First-principles data

Task: estimate the r2SCAN, averaged at 300 K result for ZnSe.
Answer: average effective mass of holes 0.65 m0
In experiments on it, the hole mass is 0.6 m_e (zincblende, 300 K).

Task: estimate the r2SCAN result for rock-salt EuS.
Answer: magnetization M 3.5 Bohr magnetons per atom
Experimentally, EuS (Fm-3m) has a saturation moment per atom of 3.5 μB (powder, SQUID magnetometry).